Calculations on ZrWMo4N6 (P3m1) (+2.4% uniaxial strain along [1-100]) with PET-MAD-S 1.6 (machine-learned potential) yield a V/N of 10.5 Å³/atom.
With r²SCAN, we obtain for rutile (titania) (-1.5% uniaxial strain along [001]) (remark: doubtful: it includes the strain energy of another functional's geometry) a strain energy of 5.071 meV atom⁻¹.
Calculations on rock-salt BaS (Fm-3m) with r²SCAN yield a m.p. of 2391 K. Experimentally, it has a melting point of 2473 K (cubic).
With HSE06@PBE, we obtain for cadmium(II) chloride (CdCl2) (R-3m, No. 166) (+3% shear strain between [0001] and [1-100]) a calculated direct band gap of 4.910 eV. In experiments on unstrained CdCl2 (R-3m), the band gap is 6.4 eV (single crystal, near-normal-incidence reflectance).